AM05 run on ZrNiP2 [P4/nmm, no. 129] (remark: doubtful: it includes the strain energy of another functional's geometry) finished: formation enthalpy = -1.08 eV per atom
AM05 run on CuNi [C2/m, no. 12], (001) facet, t_film = 8.4 Å (remark: doubtful: it includes the strain energy of another functional's geometry) finished: surface energy γ = 2.51 J/m²
PBE run on ScIn2Al2GaN6 [Cm] finished: formation enthalpy = -0.70 eV per atom
WC run on CuAu-I-type GaSb0.5As0.5 finished: energy of mixing ΔE_mix (reference states: GaSb and GaAs, both in space group F-43m) = 27.94 meV per atom
vdW-DF-cx run on In3GaSe3S, sheet finished: VBM depth below vacuum = 6.05 eV
LDA run on TiSi2, (001) film, about 8 Å thick, with Zr for the outermost Ti finished: electronic density of states near the Fermi level (within about 0.2 eV) = 0.537 states/eV per atom
r2SCAN run on Al2CO [P-6m2], neutral Al vacancy (next to 3 C and 2 O), 32-atom cell finished: total spin magnetic moment of the cell = 1 μ_B, maximum site-projected spin moment = 0.153 μ_B
PBEsol run on bcc niobium metal, (110) facet, t_film = 13.9 Å finished: work function Φ = 4.62 eV [experiment: work function 4.96 eV (single crystal, (110) face, Kelvin probe force spectroscopy)]